## D024 TiPt3 (No. 194), (0001) plane strained biaxially by +1%
r2SCAN results
volume per atom: 15.3 A^3/atom
experimental value: unstrained TiPt3 (P-3m1): volume = 14.61 Å³/atom (diffraction)

## Mg4CuZnGa2 (No. 166)
PET-OMat-S (machine-learned potential) results
lowest zone-center optical phonon frequency (negative if imaginary): 49.68 cm^-1

## Ca2RuO4 (No. 64), external pressure of 4 GPa
HSE06 results
largest atomic spin magnetic moment: 1.511 μB
experimental value: Ca2RuO4 (S-Pbca (insulating)) at ambient pressure: ordered moment = 1.3 μB (for Ru, neutron powder diffraction)

## hcp Sn
LDA results
volume per atom: 25.7 A^3/atom
experimental value: Sn (I41/amd): volume = 27.05 Å³/atom (diffraction)

## Cs4Se2TeS3 (Cc), P1 order with 38% unlike pairs
HSE06 results
ρ: 3.856 g/cm³
mean NN distance: 2.797 Å
a: 20.41 Å
b: 8.076 Å
lattice constant c: 11.43 Å
∠(a, c) of the conventional cell: 123.4 deg

## AgZn5 (No. 123)
HSE06 results
remark: without LO-TO splitting
highest phonon wavenumber at q = 0 (without LO–TO splitting): 168 cm^-1

## TaRuPt4 (No. 216)
PBEsol+DMFT results
largest paramagnetic-state d-shell local moment at long times: 0.800 μB
largest unscreened (instantaneous) d-shell local moment: 1.730 μB
m*/m_band: 1.642

## Zr2CuAl (No. 123)
SOGGA results
calculated bandgap: 0.00 eV

## Cs2LiNF6 (No. 225), external pressure of 3 GPa
PBEsol results
electron effective mass m*: 1.81 mₑ

## Hg3ZnTe4 (No. 25)
MACE-MPA-0 (machine-learned potential) results
energy relative to the I-42m ordering: 2.816 meV atom⁻¹

## Sr2CPNIBr (No. 6)
PBEsol results
formation energy per atom: -1.17 eV atom⁻¹

## YV2O6 (P-31m)
PBEsol+SOC results
net spin moment: 0.11 Bohr magnetons per atom

## Se (No. 20), uniaxial strain ε = +0.5% along [100]
rev-vdW-DF2 results
volume per atom: 28.4 A^3/atom
experimental value: unstrained Se (P21/c): volume = 29.81 Å³/atom (299 K, diffraction)

## Ba2Al3GaO8 (No. 143)
r2SCAN results
formation energy per atom: -3.10 eV atom⁻¹

## Ba2MgZnN (P4/mmm)
SevenNet-l3i5 (machine-learned potential) results
volume per atom: 28.8 A^3/atom

## 8H-ZnS (P63mc), +1.2% biaxial strain in the (11-20) plane
Stillinger-Weber (force field) results
strain energy: 1.684 meV atom⁻¹
average in-plane normal stress (+ tensile, − compressive): 1.133 GPa

## Li2YScTe4 (No. 10)
MN12-SX results
calculated bandgap: 1.76 eV

## W3VMn8 (No. 156), (0001) plane strained biaxially by -1.2%
r2SCAN results
calculated bandgap: 0.00 eV

## Ga4SiC4 (No. 186), (0001) plane strained biaxially by -0.75%
HSE06 results
calculated Eg (direct): 2.896 eV

## Sc3Cu2Li (No. 123), in the Sc3Cu2Zn lattice
PBEsol results
elastic stiffness coefficient c33: 85.87 GPa
elastic stiffness coefficient c44: 45.34 GPa
Poisson's ratio from the Hill-averaged bulk and shear moduli: 0.298
longitudinal wave speed cL in a polycrystal: 5.276 km/s
transverse elastic wave velocity in the polycrystal: 2.832 km/s
Debye temperature from elastic constants: 366.0 K

## K2NbCl2Br4 (No. 12)
MS-B86bl results
remark: doubtful: it includes the strain energy of another functional's geometry
formation energy per atom: -1.34 eV atom⁻¹

## AgAs2BiSe6, nanosheet
LDA results
remark: doubtful
ionisation energy: 5.84 eV

## Ni8B3C (No. 89)
MS-B86bl results
DOS near EF (about ±0.4 eV): 0.616 states/eV per atom

## HfWS3Se (R3m)
r2SCAN+D3(BJ) results
DOS near EF (about ±0.2 eV): 0.238 states/eV per atom